Formula	Space group	Theory	Result	experiment
orthorhombic BeMgSe2	Pna21	an independent-particle absorption spectrum (r2SCAN, shifted to HSE06's gap)	V_d 20.4; long-wavelength birefringence in the independent-particle approximation 0.021; polarization anisotropy of the absorption onset 0.06 eV; index of refraction n(λ → ∞) at the independent-particle level 2.23; ion-clamped dielectric constant within the independent-particle approximation (IPA) 4.99; calculated absorption onset offset E_onset − E_g 0.07 eV	-
pyrochlore Y2Ge2O7	Fd-3m	r2SCAN with independent particles and HSE06's gap	V_d 49.9; polarization anisotropy of the absorption onset 0.00 eV; ion-clamped dielectric constant within the independent-particle approximation (IPA) 3.80; photovoltaic efficiency limit for an absorber thickness of 500 nm 0.0 %; α at λ = 589 nm 0.00 per μm	-
triclinic InSiS3	P1	r2SCAN+rVV10 with independent particles and HSE06's gap	V_d 14.4; polarization anisotropy of the absorption onset 0.05 eV; ion-clamped dielectric constant within the independent-particle approximation (IPA) 5.82; photovoltaic efficiency limit for an absorber thickness of 500 nm 0.9 %; α at λ = 589 nm 0.00 per μm	-
orthorhombic InO2H	Pmn21	r2SCAN with independent particles and HSE06's gap	V_d 35.1; polarization anisotropy of the absorption onset 0.39 eV; ion-clamped dielectric constant within the independent-particle approximation (IPA) 3.53; photovoltaic efficiency limit for an absorber thickness of 500 nm 0.3 %; α at λ = 589 nm 0.00 per μm	-
orthorhombic Zn2PN3	Cmc21	r2SCAN with independent particles and HSE06's gap	V_d 40.0; polarization anisotropy of the absorption onset 0.10 eV; ion-clamped dielectric constant within the independent-particle approximation (IPA) 4.58; photovoltaic efficiency limit for an absorber thickness of 500 nm 0.0 %; α at λ = 589 nm 0.00 per μm	-
tetragonal Sr3GeO5	P4/ncc	r2SCAN with independent particles and HSE06's gap	V_d 44.3; polarization anisotropy of the absorption onset 0.03 eV; ion-clamped dielectric constant within the independent-particle approximation (IPA) 3.12; photovoltaic efficiency limit for an absorber thickness of 500 nm 0.0 %; α at λ = 589 nm 0.00 per μm	-
ZnAl2O4 spinel	Fd-3m	r2SCAN with independent particles and HSE06's gap	V_d 69.2; polarization anisotropy of the absorption onset 0.00 eV; ion-clamped dielectric constant within the independent-particle approximation (IPA) 3.02; photovoltaic efficiency limit for an absorber thickness of 500 nm 0.0 %; α at λ = 589 nm 0.00 per μm	-
hexagonal Bi2Si3O9	P63/m	r2SCAN with independent particles and HSE06's gap	V_d 41.4; polarization anisotropy of the absorption onset 0.05 eV; ion-clamped dielectric constant within the independent-particle approximation (IPA) 3.26; photovoltaic efficiency limit for an absorber thickness of 500 nm 0.0 %; α at λ = 589 nm 0.00 per μm	-
tetragonal GaCuI4	I-4	an independent-particle absorption spectrum (r2SCAN, shifted to HSE06's gap)	V_d 10.4; long-wavelength birefringence in the independent-particle approximation 0.029; polarization anisotropy of the absorption onset 0.02 eV; index of refraction n(λ → ∞) at the independent-particle level 2.12; ion-clamped dielectric constant within the independent-particle approximation (IPA) 4.47; calculated absorption onset offset E_onset − E_g 0.08 eV	-
CuZn2AlS4	I-4	r2SCAN+rVV10 with independent particles and HSE06's gap	V_d 18.5; polarization anisotropy of the absorption onset 0.16 eV; ion-clamped dielectric constant within the independent-particle approximation (IPA) 5.41; photovoltaic efficiency limit for an absorber thickness of 500 nm 2.8 %; α at λ = 589 nm 0.00 per μm	-
GaAlN2	P3m1	r2SCAN+rVV10 with independent particles and HSE06's gap	V_d 35.1; polarization anisotropy of the absorption onset 0.12 eV; ion-clamped dielectric constant within the independent-particle approximation (IPA) 4.43; photovoltaic efficiency limit for an absorber thickness of 500 nm 0.0 %; α at λ = 589 nm 0.00 per μm	Al0.5Ga0.5N (alloy, P63mc): electronic permittivity = 4.4 (film, in the basal plane, infrared ellipsometry)
orthorhombic Mg2PN3	Cmc21	r2SCAN with independent particles and HSE06's gap	V_d 44.1; polarization anisotropy of the absorption onset 0.46 eV; ion-clamped dielectric constant within the independent-particle approximation (IPA) 3.82; photovoltaic efficiency limit for an absorber thickness of 500 nm 0.0 %; α at λ = 589 nm 0.00 per μm	-
orthorhombic In2Ca3O6	Pmc21	r2SCAN with independent particles and HSE06's gap	V_d 33.6; polarization anisotropy of the absorption onset 0.20 eV; ion-clamped dielectric constant within the independent-particle approximation (IPA) 3.65	-
α-Bi2O3	P21/c	r2SCAN with independent particles and HSE06's gap	V_d 16.9; polarization anisotropy of the absorption onset 0.23 eV; ion-clamped dielectric constant within the independent-particle approximation (IPA) 5.44; photovoltaic efficiency limit for an absorber thickness of 500 nm 0.5 %; α at λ = 589 nm 0.00 per μm	-
double perovskite TaAlSr2O6	Fm-3m	r2SCAN with independent particles and HSE06's gap	V_d 40.2; polarization anisotropy of the absorption onset 0.00 eV; ion-clamped dielectric constant within the independent-particle approximation (IPA) 3.89; photovoltaic efficiency limit for an absorber thickness of 500 nm 0.0 %; α at λ = 589 nm 0.00 per μm	-
trigonal ordered Al2CSe0.5S0.5	P3m1	r2SCAN with independent particles and HSE06's gap	V_d 20.4; polarization anisotropy of the absorption onset 0.71 eV; ion-clamped dielectric constant within the independent-particle approximation (IPA) 5.86; photovoltaic efficiency limit for an absorber thickness of 500 nm 0.0 %; α at λ = 589 nm 0.00 per μm	-
ZnTiN2	Pna21	r2SCAN with independent particles and HSE06's gap	V_d 16.5; polarization anisotropy of the absorption onset 0.04 eV; ion-clamped dielectric constant within the independent-particle approximation (IPA) 6.55; photovoltaic efficiency limit for an absorber thickness of 500 nm 0.0 %; α at λ = 589 nm 0.00 per μm	-
zavaritskite (BiOF)	P4/nmm	r2SCAN with independent particles and HSE06's gap	V_d 29.3; polarization anisotropy of the absorption onset 0.89 eV; ion-clamped dielectric constant within the independent-particle approximation (IPA) 4.52; photovoltaic efficiency limit for an absorber thickness of 500 nm 0.0 %; α at λ = 589 nm 0.00 per μm	-
Sr2AlSbO6	Fm-3m	r2SCAN with independent particles and HSE06's gap	V_d 53.4; polarization anisotropy of the absorption onset 0.00 eV; ion-clamped dielectric constant within the independent-particle approximation (IPA) 3.46; photovoltaic efficiency limit for an absorber thickness of 500 nm 0.0 %; α at λ = 589 nm 0.00 per μm	-
Ba2MgH6	P-3m1	r2SCAN with independent particles and HSE06's gap	V_d 17.5; polarization anisotropy of the absorption onset 0.35 eV; ion-clamped dielectric constant within the independent-particle approximation (IPA) 4.21; photovoltaic efficiency limit for an absorber thickness of 500 nm 0.0 %; α at λ = 589 nm 0.00 per μm	-
tetragonal GaBe2CuSe4	I-42m	r2SCAN with independent particles and HSE06's gap	V_d 11.1; polarization anisotropy of the absorption onset 0.36 eV; ion-clamped dielectric constant within the independent-particle approximation (IPA) 6.44	-
Hg(OH)F	P212121	an independent-particle absorption spectrum (r2SCAN, shifted to HSE06's gap)	V_d 25.4; long-wavelength birefringence in the independent-particle approximation 0.122; polarization anisotropy of the absorption onset 0.01 eV; index of refraction n(λ → ∞) at the independent-particle level 1.82; ion-clamped dielectric constant within the independent-particle approximation (IPA) 3.30; calculated absorption onset offset E_onset − E_g 0.65 eV	-
cubic TaKO3	Pm-3m	r2SCAN with independent particles and HSE06's gap	V_d 22.0; polarization anisotropy of the absorption onset 0.00 eV; ion-clamped dielectric constant within the independent-particle approximation (IPA) 4.45; photovoltaic efficiency limit for an absorber thickness of 500 nm 0.0 %; α at λ = 589 nm 0.00 per μm	electronic permittivity = 4.592
monoclinic GePN3	Cc	r2SCAN with independent particles and HSE06's gap	V_d 40.2; polarization anisotropy of the absorption onset 0.48 eV; ion-clamped dielectric constant within the independent-particle approximation (IPA) 4.04; photovoltaic efficiency limit for an absorber thickness of 500 nm 0.0 %; α at λ = 589 nm 0.00 per μm	-